Calculated properties

tetragonal Pb2AlNbO6 (space group #123) was studied in LAK, where its volume equals 12.6 Å³/atom.

Within DFT (LDA), 1T-SnS2 (remark: without LO-TO splitting) is found to have a highest zone-center phonon of 337 cm-1. Experimentally, it has a highest zone-centre phonon of 339 cm⁻¹ (single crystal, room-temperature far-infrared reflectivity).